DFT results

Within MACE-MPA-0 (machine-learned potential), tetragonal MnFeNi4GaSi in P4/mmm ((1,1) superlattice) is found to have a c44 of 103.2 GPa, an ω_max(Γ) of the simulation cell of 293.1 cm-1, a VRH Poisson's ratio of 0.319, a longitudinal wave speed cL in a polycrystal of 5.762 km s⁻¹, a polycrystalline transverse sound velocity of 2.970 km s⁻¹ and a Debye temperature from elastic constants of 436.2 K.
Within SevenNet-l3i5 (machine-learned potential), hexagonal Sc2ZrO in P6_3/mmc (remark: doubtful: it relaxed to a cell whose proportions differ from the given one's by over 8%) is found to have a c44 of 27.17 GPa, a VRH Poisson's ratio of 0.332, a longitudinal wave speed cL in a polycrystal of 5.272 km s⁻¹, a polycrystalline transverse sound velocity of 2.644 km s⁻¹ and a Debye temperature from elastic constants of 350.5 K.
Within PET-OMAD-S (machine-learned potential), tetragonal Sc2HfZrN4 in P4/mmm ((1,1) superlattice) is found to have a c44 of 151.8 GPa, a VRH Poisson's ratio of 0.197, a longitudinal wave speed cL in a polycrystal of 7.720 km s⁻¹, a polycrystalline transverse sound velocity of 4.743 km s⁻¹ and a Debye temperature from elastic constants of 694.3 K.
Within PET-OMat-S (machine-learned potential), tetragonal Mo2RhCo in I4/mmm is found to have a c44 of 148.3 GPa, a VRH Poisson's ratio of 0.308, a longitudinal wave speed cL in a polycrystal of 6.027 km s⁻¹, a polycrystalline transverse sound velocity of 3.173 km s⁻¹ and a Debye temperature from elastic constants of 439.8 K.
NiAs-type BaO in P63/mmc was studied in HSE06, where its c44 equals 21.88 GPa, its VRH Poisson's ratio equals 0.324, its longitudinal wave speed cL in a polycrystal equals 4.261 km s⁻¹, its polycrystalline transverse sound velocity equals 2.175 km s⁻¹ and its Debye temperature from elastic constants equals 265.4 K. In experiments on BaO (rock salt, Fm-3m), the Poisson's ratio is 0.256 (single crystal, 298 K, Hill average from single-crystal constants, ultrasonic pulse), the longitudinal speed of sound is 4.528 km/s (296 K, adiabatic, Hill average of single-crystal constants, ultrasonic pulse), the transverse speed of sound is 2.43 km/s (298 K, adiabatic, Hill average of single-crystal constants, ultrasonic pulse) and the Debye temperature is 296.4 K (280 K, from elastic constants, Hill average of single-crystal constants).
Within PET-OMAD-S (machine-learned potential), hexagonal Hf2OsIn3 in P6_3/mmc is found to have a c44 of 81.89 GPa, an ω_max(Γ) of the simulation cell of 292.6 cm-1, a VRH Poisson's ratio of 0.312, a longitudinal wave speed cL in a polycrystal of 4.148 km s⁻¹, a polycrystalline transverse sound velocity of 2.168 km s⁻¹ and a Debye temperature from elastic constants of 267.9 K.
tetragonal CdAs2 in I4_122 was studied in PBEsol, where its c44 equals 32.08 GPa and its VRH Poisson's ratio equals 0.304.
hexagonal Ti2ON in P-62m ((1,1) superlattice) was studied in SevenNet-l3i5 (machine-learned potential), where its c44 equals 90.00 GPa, its VRH Poisson's ratio equals 0.281, its longitudinal wave speed cL in a polycrystal equals 7.714 km s⁻¹, its polycrystalline transverse sound velocity equals 4.255 km s⁻¹ and its Debye temperature from elastic constants equals 640.2 K.
Co2CuAl2 in I4mm was studied in PET-OMat-S (machine-learned potential), where its c44 equals 126.7 GPa, its ω_max(Γ) of the simulation cell equals 357.9 cm-1, its VRH Poisson's ratio equals 0.274, its longitudinal wave speed cL in a polycrystal equals 6.483 km s⁻¹, its polycrystalline transverse sound velocity equals 3.619 km s⁻¹ and its Debye temperature from elastic constants equals 526.9 K.
tetragonal AgGaSeS in P-4m2 ((2,2) superlattice) was studied in PBEsol, where its c44 equals 26.12 GPa, its VRH Poisson's ratio equals 0.362, its longitudinal wave speed cL in a polycrystal equals 4.168 km s⁻¹, its polycrystalline transverse sound velocity equals 1.938 km s⁻¹ and its Debye temperature from elastic constants equals 229.9 K.
tetragonal Ca2Eu2As2O in I4/mmm ((1,1) superlattice) was studied in SevenNet-0 (machine-learned potential), where its c44 equals 14.42 GPa, its ω_max(Γ) of the simulation cell equals 299.7 cm-1, its VRH Poisson's ratio equals 0.309, its longitudinal wave speed cL in a polycrystal equals 3.897 km s⁻¹, its polycrystalline transverse sound velocity equals 2.047 km s⁻¹ and its Debye temperature from elastic constants equals 236.1 K.
rhombohedral NbSeSH in R3m ((2,2) superlattice) was studied in SevenNet-0+D3(BJ) (machine-learned potential), where its c44 equals 8.10 GPa and its VRH Poisson's ratio equals 0.378.
Within r²SCAN, hexagonal CdTe is found to have a c44 of 11.39 GPa, a VRH Poisson's ratio of 0.348, a longitudinal wave speed cL in a polycrystal of 3.224 km s⁻¹, a polycrystalline transverse sound velocity of 1.556 km s⁻¹ and a Debye temperature from elastic constants of 158.8 K. As measured, CdTe (F-43m) has a Poisson's ratio of 0.4, a longitudinal speed of sound of 3.08 km/s and a Debye temperature of 158 K (from elastic constants, from measured elastic constants). As measured, CdTe (zincblende, F-43m) has a transverse speed of sound of 1.7 km/s (300 K).
tetragonal MnCoRu4Sb2 in P4/mmm ((1,1) superlattice) was studied in PET-OMat-S (machine-learned potential), where its c44 equals 92.94 GPa, its VRH Poisson's ratio equals 0.318, its longitudinal wave speed cL in a polycrystal equals 5.103 km s⁻¹, its polycrystalline transverse sound velocity equals 2.636 km s⁻¹ and its Debye temperature from elastic constants equals 356.1 K.
tetragonal NbRu2Zn in P4/mmm was studied in PET-MAD-S 1.6 (machine-learned potential), where its c44 equals 75.86 GPa, its ω_max(Γ) of the simulation cell equals 252.1 cm-1, its VRH Poisson's ratio equals 0.299, its longitudinal wave speed cL in a polycrystal equals 5.672 km s⁻¹, its polycrystalline transverse sound velocity equals 3.035 km s⁻¹ and its Debye temperature from elastic constants equals 412.7 K.
Within PET-OMat-S (machine-learned potential), LaPdGe2Si in I4mm is found to have a c44 of 48.64 GPa, a VRH Poisson's ratio of 0.302, a longitudinal wave speed cL in a polycrystal of 4.621 km s⁻¹, a polycrystalline transverse sound velocity of 2.462 km s⁻¹ and a Debye temperature from elastic constants of 302.8 K.
Within PET-MAD-S 1.6 (machine-learned potential), tetragonal Mo2Ag2CuAl3 in P4mm is found to have a c44 of 34.14 GPa, an ω_max(Γ) of the simulation cell of 381.9 cm-1, a VRH Poisson's ratio of 0.354, a longitudinal wave speed cL in a polycrystal of 5.332 km s⁻¹, a polycrystalline transverse sound velocity of 2.533 km s⁻¹ and a Debye temperature from elastic constants of 342.4 K.
Within PBEsol, tetragonal AgGaSe2 in P-4m2 is found to have a c44 of 24.38 GPa, a VRH Poisson's ratio of 0.362, a longitudinal wave speed cL in a polycrystal of 3.840 km s⁻¹, a polycrystalline transverse sound velocity of 1.786 km s⁻¹ and a Debye temperature from elastic constants of 206.7 K. In experiments on AgGaSe2 (chalcopyrite, I-42d), the Debye temperature is 156 K.
trigonal MgLuAu2Zn2 in P-3m1 was studied in SevenNet-l3i5 (machine-learned potential), where its c44 equals 11.74 GPa, its ω_max(Γ) of the simulation cell equals 219.0 cm-1, its VRH Poisson's ratio equals 0.401, its longitudinal wave speed cL in a polycrystal equals 3.150 km s⁻¹, its polycrystalline transverse sound velocity equals 1.278 km s⁻¹ and its Debye temperature from elastic constants equals 161.2 K.
Within SevenNet-0 (machine-learned potential), hexagonal ScCuSi in P6_3/mmc is found to have a c44 of 43.81 GPa, an ω_max(Γ) of the simulation cell of 308.6 cm-1, a VRH Poisson's ratio of 0.320, a longitudinal wave speed cL in a polycrystal of 5.690 km s⁻¹, a polycrystalline transverse sound velocity of 2.929 km s⁻¹ and a Debye temperature from elastic constants of 387.8 K.
rhombohedral NbS2H in R3m was studied in SevenNet-0+D3(BJ) (machine-learned potential), where its c44 equals 5.18 GPa and its VRH Poisson's ratio equals 0.394.
tetragonal Sr2AlInBi4 in P4/mmm ((1,1) superlattice) was studied in PET-MAD-S 1.6 (machine-learned potential), where its c44 equals 18.88 GPa, its VRH Poisson's ratio equals 0.363, its longitudinal wave speed cL in a polycrystal equals 2.613 km s⁻¹, its polycrystalline transverse sound velocity equals 1.213 km s⁻¹ and its Debye temperature from elastic constants equals 130.4 K.
Within EAM (force field), tetragonal FeCoNi2 in P4/mmm is found to have a c44 of 109.9 GPa, an ω_max(Γ) of the simulation cell of 311.1 cm-1 and a VRH Poisson's ratio of 0.325.
Rb2CaMgSb2 in P-4m2 was studied in PET-OMat-S (machine-learned potential), where its c44 equals 8.99 GPa, its VRH Poisson's ratio equals 0.252, its longitudinal wave speed cL in a polycrystal equals 3.142 km s⁻¹, its polycrystalline transverse sound velocity equals 1.809 km s⁻¹ and its Debye temperature from elastic constants equals 177.7 K.